DFT results

aluminum oxide hydroxide (space group Pmn2₁) was studied in r²SCAN+rVV10, where its atomic volume equals 7 A^3/atom. As measured, it has a volume of 7.05 Å³/atom (diffraction).
Na₂CdS₂ (space group P4̄m2) was studied in r²SCAN, where its shallow-donor binding energy in the hydrogenic effective-mass approximation equals 36.02 meV, its donor Bohr radius equals 19.7 angstrom and its static permittivity ε_s in the screened Coulomb potential of a point charge equals 10.1.
Within r²SCAN+rVV10, the (101̄1) face of YBeGe (space group P6₃/mmc) is found to have a γ_surf of 1.8 J/m².
the (111) facet of Au (165 °C, 100 Pa) was studied in RPBE, where its minimum exchange energy with the second layer equals 0.00 eV, its barrier for the reaction of atomic oxygen with atomic hydrogen equals 0.84 eV and its E_a(OH + H) equals 0.38 eV.